NiV2Br6 (P-31m) by DFT-r2SCAN -> cell volume per atom 26 Å^3/atom
Ca2PbO4 (Pbam) by r2SCAN+rVV10 -> cell volume per atom 14 Å^3/atom [experimental value: volume 13.73 Å³/atom (diffraction)]
HgAu2Se2 (Cmce) by r2SCAN+rVV10 (remark: the crystal is unstable) -> energy released on O2 uptake 2.47 eV per molecule
BaIBr (P3m1) by rev-vdW-DF2 -> formation energy per atom -2.0 eV/atom
Mg3Pt5O8 (P-4m2) by DFT-r2SCAN -> theoretical density 10.41 g/cm^3, energy above the lowest-energy combination of other phases 249 meV atom⁻¹, cohesive energy per atom 4.72 eV/atom, D(EF) 0.09 per eV per atom
teepleite (Na2[B(OH)4]Cl) by DD-r2SCANH -> difference between the lowest direct and fundamental band gaps (E_dir − Eg) in DD-r2SCANH 0.00 eV
Cs3Sb7 (P21/m) by DFT-r2SCAN -> magnetization M 0.0 μB/atom
DyPt2ZnSi (P4/nmm) by DFT-PBE -> cell volume per atom 18 Å^3/atom
Cs2AcBr5 (Pnma) by HSEsol -> cell volume per atom 39 Å^3/atom
ReO3-type CaHfF6 by DFT-HSE06 -> cell volume per atom 19 Å^3/atom
EuH2B2O3 (P21) by DFT-r2SCAN (remark: the magnetic order is undecided) -> magnetization M 0.9 μB/atom
cotunnite-type MgH2 by DFT-PBE -> magnetization M 0.0 μB/atom